Simulation summary

GFN1-xTB (tight binding) run on hexagonal ordered W₀.₅Mo₀.₅S₂ (space group P6̄m2, No. 187), at 6 GPa finished: theoretical electronic band gap = 1.3 eV; vs experiment: W0.5Mo0.5S2 (alloy, P63/mmc) at ambient pressure: band gap 1.4 eV (photoluminescence at ambient conditions)
DFT (LDA) run on monoclinic Ni₂PdPtSi₄ (space group Pm, No. 6), -1.6% biaxial strain in the (001) plane finished: electronic DOS in a window of about ±0.2 eV centered on the Fermi energy = 0.264 states/eV per atom, energy relative to the unstrained structure = 6.605 meV atom⁻¹, average in-plane stress (tensile positive) = -5.113 GPa
DFT-PBEsol run on orthorhombic PtAs₂ (space group Pnnm, No. 58) finished: mean atomic volume = 19 Å^3/atom; vs experiment: PtAs2 (Pa-3): volume 17.70 Å³/atom (diffraction)
DFT (LDA) run on GeI₂, sheet finished: electron affinity χ = 4.2 eV
DFT-r2SCAN run on elpasolite YNaCs₂Br₆ (space group Fm3̄m, No. 225) finished: mean atomic volume = 36 Å^3/atom; vs experiment: volume 36.12 Å³/atom (diffraction)
DFT-PBE run on fluorite ZrO₂, at 5 GPa (remark: without LO-TO splitting) finished: highest Γ-point phonon frequency = 566 1/cm; vs experiment: ZrO2 (monoclinic, P21/c) at ambient pressure: highest zone-centre phonon 757 cm⁻¹ (highest Raman-active mode, Raman spectroscopy)
DFT-HSE06 run on PbSc2SnO6 (space group P4/mmm) finished: theoretical electronic band gap = 0.0 eV
DFT (LDA) run on NaNbSe2 (space group P63/mmc), -2.4% biaxial strain in the (0001) plane finished: hole effective mass (harmonic mean over directions) = 0.615 m_e